InGa3Te4I4 in P1 | HSE06+D3(BJ) | calculated Eg 1.61 eV
orthorhombic LaInO3 in Pnma, -0.75% uniaxial strain along [100] | HSE06 | calculated Eg 4.35 eV
K2HgSiS4 in I-42m | GGA-PBEsol | calculated Eg 1.00 eV
Ba2PdH4 in I4/mmm | HSE06 | calculated Eg 2.15 eV
RuAl2 in I4/mmm | HSE06 (remark: doubtful) | calculated Eg 0.49 eV [experiment: RuAl2 (Fddd): band gap = 0.3 eV (polycrystal, 95% dense, Arrhenius fit of resistivity above 500 K)]
YCuOTe in P4/nmm | HSE06 | calculated Eg 2.13 eV
SnGe3Se3Te in Pm, (001) biaxial strain, ε∥ = -2.4%, ε⊥ = 0 | HSE06 | calculated Eg 0.58 eV
CdZn7S5Se3 in P3m1 | r²SCAN | calculated Eg 1.82 eV
ordered In0.5Al0.5P in R3m, +3% isotropic strain within the (11-20) plane | HSE06 | calculated Eg 1.70 eV [experiment: In0.5Al0.5P (alloy, F-43m): smallest direct gap = 2.69 eV (film, 5 K)]
LaYPt2 in Amm2, +0.8% biaxial strain in the (001) plane | HISS | calculated Eg 0.00 eV
MgFePt2 in P4/mmm, +1% isotropic strain within the (001) plane | HSE06 | calculated Eg 0.00 eV
Lu3AlC2F4 in Cm | r2SCAN+D3(BJ) | calculated Eg 1.60 eV
ordered In0.5Al0.5N in P-4m2 | HSE06@PBE | calculated Eg 2.25 eV [experiment: In0.5Al0.5N (alloy, wurtzite, P63mc): optical gap = 2.56 eV (film, sputtered on sapphire, degenerate n-type 10^20-10^21 cm-3, Burstein-Moss shifted)]
CdZn2SeTe2 in P2 | LDA | calculated Eg 0.19 eV
Ag3TlTiS4 in P-43m | DSH | calculated Eg 3.18 eV
ordered In0.5Sc0.5N in I-42d | GW (G0W0 from r2SCAN) | calculated Eg 2.75 eV
Cs2TlInBr4 in P2/m | HSE06 | calculated Eg 3.50 eV
Mo4STe7 in P3m1 | rVV10 | calculated Eg 0.00 eV
MgSO4 in I-4 | HISS | calculated Eg 8.33 eV
OsP4 in C2221 | HSE06 | calculated Eg 1.38 eV [experiment: OsP4 (r, CdP4 type, P21/c): band gap = 0.4 eV (powder, 300 to 500 K, thermal gap, twice the resistivity activation energy, resistivity vs temperature)]
magnesium titanate in Cmcm | DD-r2SCANH | calculated Eg 4.17 eV [experiment: MgTiO3 (R-3): band gap = 3.7 eV (298 K)]
FeNi4 in Immm, -1.5% isotropic strain within the (100) plane | HSE06 | calculated Eg 0.00 eV
GaAl2P3 in P3m1 | TASK | calculated Eg 2.43 eV
Ag2InBiCl6 in R3 | DD-RSH-CAM | calculated Eg 4.52 eV
ordered SiTe0.5S1.5 in Cm | HSE06+D3 | calculated Eg 2.99 eV
SrYAuSTe2 in Cmcm | MS2 | calculated Eg 0.96 eV
TaTiC in Cm | GGA-PBEsol | calculated Eg 0.00 eV
Sn2Ge2STe2Se in Pm | GW (G0W0 from r2SCAN) | calculated Eg 0.77 eV
BiSbV2O8 in P2 | r2SCANh | calculated Eg 3.51 eV
Na2Mg2SbAs in P4mm, superlattice with 1/1 periodicity | BEEF-vdW | calculated Eg 0.69 eV
BaPbO3 in R-3 | optB88-vdW | calculated Eg 1.33 eV
CsGaAsH in P3m1, cell parameters taken from CsGaPH | M06 | calculated Eg 2.57 eV